Calculations on a Se-on-C substitution in Al4CO4 (aluminium tetraoxycarbide) in No. 36 (1 in 6) with PBEsol+D3(BJ) (remark: doubtful: it includes the strain energy of another functional's geometry) yield a substitutional energy of 3.67 eV.
Calculations on Cu substituting for Ni in VNi2Al in Fm-3m (1 in 16) with LDA (remark: doubtful: it includes the strain energy of another functional's geometry) yield a substitutional energy of 0.61 eV.
Calculations on the (100) surface of Co3Si in Pmmn (4.0 Å film) with HSE06 (remark: doubtful) yield a work function Φ of 4.43 eV.
Calculations on CuAg3O4 in Fmmm with SevenNet-0 (machine-learned potential) yield a compression modulus of 98 GPa.
With PBEsol, we obtain for the (11-20) surface of Zn5Se3Te2 in R3m (6.2 Å film) a surface energy γ of 0.36 J m⁻².
Calculations on ScHfP2(10-10) surface in No. 166 (6.4 Å film) with PBEsol yield a surface energy γ of 2.24 J m⁻².
With r2SCAN, we obtain for neutral Ni on the Ti site in TiNi3Si4 in No. 6 (32-atom cell) a near-Fermi-level density of states (DOS, window half-width ≈ 0.4 eV) of 0.474 states/eV per atom.
Calculations on TiGe2 (titanium digermanide) in No. 62 with TPSS yield an optical reflectivity at a wavelength of 589 nm of 56.76 %, a refractive index at 589 nm of 4.252, an extinction coefficient at 589 nm of 3.428, a refractive index at 193 nm of 1.055 and an extinction coefficient at 193 nm of 3.070.
Calculations on SnSi2O6 in C222 with HSE06 yield a theoretical band-gap energy of 5.28 eV.
Experiment gives Fe2O3 (hematite (alpha, corundum type), R-3c) an ionisation energy of 6.6 eV (film, photoelectron spectroscopy). Calculations on the (11-20) face of hematite (diiron trioxide) (7.0 Å film) with r2SCAN yield an ionisation energy of 5.88 eV.
Calculations on Ag7Cu2 in P-3m1 with optB86b-vdW yield a near-Fermi-level density of states (DOS, window half-width ≈ 0.4 eV) of 0.274 states/eV per atom.
Calculations on BaPt(11-20) surface in No. 194 (12.5 Å film) with optB86b-vdW (remark: doubtful: it includes the strain energy of another functional's geometry) yield a surface energy γ of 0.84 J m⁻².
With PBEsol, we obtain for neutral Sc on the Cr site in ScWCr4 in No. 216 (24-atom cell, from the pure elements) (remark: doubtful) an energy of formation of 1.73 eV.
With r²SCAN+SOC, we obtain for infinite-layer SrCuO2 in P4/mmm a near-Fermi-level density of states (DOS, window half-width ≈ 0.4 eV) of 0.184 states/eV per atom.
Calculations on Mg4N2HF in No. 74 with LDA (VWN) (remark: doubtful) yield a hole effective mass (harmonic mean over directions) of 0.956 mₑ.
With r2SCAN, we obtain for MgZrPdAg(1 1 0) surface in No. 216 (4.6 Å film) a mean distance to the closest neighbouring atom of 2.749 Å, a z_max − z_min of the slab's atomic positions of 3.252 Å and a shortest interatomic distance of 2.592 Å.
With HSE06, we obtain for Pd2InSb in No. 14 a near-Fermi-level density of states (DOS, window half-width ≈ 0.4 eV) of 0.242 states/eV per atom.
With PET-MAD-S 1.6 (machine-learned potential), we obtain for Hf2TaRh3Zn6 in Cmm2 a compression modulus of 128 GPa.
Calculations on Y2SnC(10-10) surface in No. 194 (15.5 Å film) with PBEsol yield a work function Φ of 3.10 eV.
Calculations on NbVO5 in No. 11 with PBEsol yield a hole effective mass (harmonic mean over directions) of 2.115 mₑ, a polycrystalline shear modulus in the Voigt-Reuss-Hill approximation of 47.28 GPa, a Hill-averaged Young's modulus of 126.3 GPa, a Poisson's ratio (Hill) of 0.335 and a v_L (polycrystal) of 6.825 km s⁻¹.
With PET-OMat-S (machine-learned potential), we obtain for an As-on-P substitution in BaSiP2O8 in No. 12 (1 in 8) a substitutional energy of 4.21 eV.
Calculations on a neutral Ag-on-Au antisite (5-fold site) in La2Au3AgAl4 in P-4m2 (30-atom cell) with r²SCAN+SOC yield a near-Fermi-level density of states (DOS, window half-width ≈ 0.4 eV) of 0.500 states/eV per atom.
Calculations on the (11-20) surface of Li2BaSrBi2 in P-3m1 (9.9 Å film) with LDA yield a conduction band minimum below the vacuum level of 2.44 eV.
Calculations on a Ti-on-Ca substitution in Ca3Bi2Sb in No. 193 (8.33% Ti) with optB88-vdW yield a theoretical E_LUMO − E_HOMO of 0.000 eV.